DFT results

Within PW91, cubic PbTiO3 (Pm-3m) is found to have a volume of 12.5 Å³ per atom. When PbTiO3 (P4mm) is measured, the volume is 12.67 Å³/atom (158 K, diffraction).

orthorhombic CGeSi₄ (Imm2, orthorhombic) was studied in PBEsol, where its longest distance from Ge to its first shell of neighbours equals 2.329 Å.